Calculated properties

PET-OMat-S (machine-learned potential) run on tetragonal Ca2Ni3P4 (P-4m2) finished: formation energy = -0.8 eV/atom
DFT-PBEsol run on hexagonal ZrTaNb4N6 (P-6m2) finished: formation energy = -1.4 eV/atom
PET-OMat-S (machine-learned potential) run on cubic CaYIr4 (F-43m) finished: formation energy = -0.6 eV/atom
DFT-PBEsol run on TiMoVCrC2 (P4mm) finished: density of states within about 0.2 eV of the Fermi energy = 0.463 states/eV per atom, Hill-averaged shear modulus G_H = 162.3 GPa, isotropic Young's modulus in the Voigt–Reuss–Hill (VRH) scheme = 404.6 GPa, c11 = 483.4 GPa, c12 = 203.3 GPa, c13 = 133.6 GPa
PET-MAD-S 1.6+D3(BJ) (machine-learned potential) run on ZnSiN2 (I-42d) finished: c44 = 178.3 GPa, VRH Poisson's ratio = 0.257, longitudinal sound speed in the polycrystalline material = 8.642 km/s, shear sound speed (polycrystalline) = 4.945 km/s, Debye characteristic temperature from elastic data = 756.1 K
PET-MAD-S 1.6 (machine-learned potential) run on orthorhombic ordered In0.4Al0.6Sb (Imm2) finished: Hill-averaged shear modulus G_H = 23.38 GPa, isotropic Young's modulus in the Voigt–Reuss–Hill (VRH) scheme = 60.20 GPa, VRH Poisson's ratio = 0.287, Vickers hardness (empirical model) = 3.531 GPa, longitudinal sound speed in the polycrystalline material = 4.024 km/s, shear sound speed (polycrystalline) = 2.198 km/s
HSE06+BSE run on tetragonal NaLuO2 (I41/amd), in the NaYO2 lattice finished: refractive index at 589 nm including excitonic effects = 2.013
hybrid DFT (HSE06) run on trigonal MgCd2SSe2 (P3m1) finished: computed band gap E_g = 1.1 eV
DFT (r2SCAN) run on tetragonal ordered In0.6Ga0.4N (I-4m2) (remark: without LO-TO splitting) finished: highest Γ-point phonon frequency = 647 cm^-1
evGW@r2SCAN run on orthorhombic ScGaAlN3 (Imm2) finished: computed band gap E_g = 3.5 eV
SevenNet-0 (machine-learned potential) run on TiNbSn2As2 (P4mm) finished: wavenumber of the lowest-lying optical phonon at the Brillouin zone centre (negative if imaginary) = 58.40 cm^-1
r2SCAN+D3(BJ)-ATM run on orthorhombic Ba2PdO4 (Cmmm) finished: mean atomic volume = 19 Å^3/atom
DFT (r2SCAN) run on trigonal Ga3AsSb2 (P3m1) finished: computed band gap E_g = 0.0 eV
DFT (r2SCAN) run on PbSi3 (C2/m) finished: unit cell dimension a = 13.60 Å, lattice parameter b = 4.093 Å, c-axis length = 7.091 Å, ρ_calc = 4.971 g/cc, nearest-neighbor distance averaged over all atoms = 2.426 Å, angle between the a and c axes of the conventional cell = 99.29 °
DFT-PBEsol run on B2 ScRu finished: unit cell dimension a = 3.169 Å, ρ_calc = 7.618 g/cc, nearest-neighbor distance averaged over all atoms = 2.745 Å, average bond length from Ru to its 8 closest atoms = 2.745 Å [experiment: a = 3.203 Å (diffraction), density = 7.4 g/cm³ (B2)]
DFT (LDA) run on orthorhombic Na2CaCl4 (Cmmm) (remark: without LO-TO splitting) finished: highest Γ-point phonon frequency = 282 cm^-1